Computed values

Crystal  Space group  System  Functional  Remark  Result  observed
GaIn3Se4  P3m1  -  GW (G0W0@PBEsol)  -  calculated minimum vertical band gap 0.872 eV  -
CuSnO2  P4mm  -  PBE+D3(BJ)  -  calculated density 5.885 g cm⁻³; avg. NN distance rNN 2.035 Å; unit cell dimension a 3.859 Å  -
TiZrBa2Se6  P-3m1  at 3 GPa  RPBE  -  mean density of states in a window of roughly ±0.2 eV centred on EF 0.309 states/eV per atom  -
InSc2N3  P-3m1  +3% (0001) biaxial strain, out-of-plane dimension fixed  PBE  -  calculated minimum vertical band gap 2.209 eV  -
cuprous aluminum tetrachloride  P2/m  -2.4% [100] uniaxial strain  PBE+D3(BJ)  -  volume per atom 20.2 Å3/atom  unstrained CuAlCl4 (Pna21): volume 25.06 Å³/atom (293 K, diffraction)
iron monosilicide  Pm-3m  -  PBEsol  -  modulus of rigidity (Hill average) 117.8 GPa; Hill-averaged Young's modulus 306.6 GPa; Poisson's ratio from the Hill-averaged bulk and shear moduli 0.301; polycrystalline longitudinal sound velocity 7.836 km s⁻¹; transverse wave speed cT in a polycrystalline solid 4.182 km s⁻¹; Debye temperature ΘD from the average sound velocity 638.4 K  FeSi (P213): shear modulus 116.5 GPa (ultrasonic interferometry with synchrotron X-rays), Young's modulus 310 GPa, Debye temperature 515 K (calorimetric)
LiNaB2F8  Amm2  (010) biaxial strain, ε = +0.5%  PBEsol  doubtful  harmonic mean of the directional hole effective masses 6.088 m_e  -
SiGe  R-3m  -1% [11-20] uniaxial strain  PBE  -  volume per atom 22.0 Å3/atom  -
Ru2Ni  Immm  -  PBEsol  -  volume per atom 12.4 Å3/atom  -
InGa5P4As2  Cm  -  PET-OMat-S (machine-learned potential)  -  bulk modulus K 66 GPa  -
Y2O3  R-3c  +0.75% biaxial strain in the (0001) plane  PBE  -  strain energy Es 1.389 meV/atom; average in-plane stress (tensile positive) 2.153 GPa  -
MnCoFe2  P4/mmm  -  MACE-MPA-0 (machine-learned potential)  without LO-TO splitting  highest optical phonon frequency at Γ 222 cm⁻¹  -
B2 MoW  -  P4/mmm before relaxation  PBEsol  -  calculated density 15.00 g cm⁻³; avg. NN distance rNN 2.720 Å; unit cell dimension a 3.141 Å; d_min(W–any atom) 2.720 Å  -
Hf2SrBaO6  P4/mmm  P4/mmm ordering, 67% unlike pairs  MACE-MPA-0 (machine-learned potential)  -  volume per atom 14.5 Å3/atom  -
AlGaN2  P3m1  P3m1 ordering, 25% unlike pairs  PET-OMAD-S (machine-learned potential)  -  volume per atom 10.9 Å3/atom  -
PtIn2  Fm-3m  -1% biaxial strain in the (001) plane  PBEsol  -  calculated density 10.98 g cm⁻³; avg. NN distance rNN 2.753 Å; d_min(Pt–first shell) 2.753 Å; maximum first-shell Pt–neighbour separation r_max 2.753 Å; lattice strain perpendicular to the (001) planes 1.268 %  unstrained PtIn2 (damiaoite, Fm-3m): density 10.94 g/cm³
ScGdTe2  R-3m  -1.6% [1-100] uniaxial strain  r2SCAN  -  total magnetic moment per atom 1.74 μB per atom  -
TiSi3O8  C2/m  -  vdW-DF-C09  -  harmonic mean of the directional hole effective masses 1.389 m_e  -
indium monotelluride  R3m  -  HSE06@PBE  -  calculated Eg 0.66 eV  InTe (tetragonal TlSe-type, I4/mcm): band gap 0.4 eV (77 K, scanning tunnelling spectroscopy)
SnSi3Ge4  R3m  (10-10) biaxial strain, ε = -3.6%  SevenNet-0 (machine-learned potential)  -  strain energy Es 18.14 meV/atom; average in-plane stress (tensile positive) -3.431 GPa  -
Cu2SSe  P3m1  +0.75% [0001] uniaxial strain  MACE-MPA-0 (machine-learned potential)  -  volume per atom 18.8 Å3/atom  -
MoWTe4  -  ultrathin sheet, biaxial in-plane strain ε = +1%  revPBE  -  calculated Eg 0.00 eV  -
RuVSi  F-43m  -  rSCAN  -  mean density of states in a window of roughly ±0.2 eV centred on EF 1.424 states/eV per atom; ⟨vF⟩ 2.409 10⁵ m/s  -
ZnHgSeTe  P2  -  PBEsol  without LO-TO splitting  highest optical phonon frequency at Γ 248 cm⁻¹  -